First-principles data

* PtCo3Ni in R3m, +0.75% uniaxial strain along [010]: PBEsol atomic volume 11.7 A^3/atom
* tetragonal TiRu8 in I4/mmm: PBEsol atomic volume 13.6 A^3/atom
* trigonal AcRuCoO6 in P-31m: PBEsol (remark: doubtful) atomic volume 12.9 A^3/atom
* cubic Y3SnC in Pm-3m: r2SCAN atomic volume 23.3 A^3/atom
* tetragonal Fe4IrIn5 in P4/mmm: PBEsol atomic volume 15.6 A^3/atom
* monoclinic C12H6Se6 in C2/c, at 8 GPa: r2SCAN+D4 atomic volume 11.4 A^3/atom [measured: C12H6Se6 (C2/c) at ambient pressure: volume = 16.01 Å³/atom (295 K, diffraction)]
* tetragonal CrPt9Ag2 in P4/mmm, spins alternating (001) planes: r2SCAN atomic volume 15.4 A^3/atom
* orthorhombic Ti2In3 in Fdd2: PET-OMat-S (machine-learned potential) atomic volume 20.5 A^3/atom
* monoclinic Mg2MnWO6 in P21/c, spins ferromagnetic: GAM atomic volume 11.2 A^3/atom
* VMo3 in Fm-3m: r2SCAN atomic volume 15.1 A^3/atom
* TiNb15 in Pm-3m, +2.4% biaxial strain in the (110) plane: PET-OMAD-S (machine-learned potential) atomic volume 17.7 A^3/atom
* orthorhombic KNaTa2O6 in Amm2, +3% biaxial strain in the (001) plane: PBEsol atomic volume 13.0 A^3/atom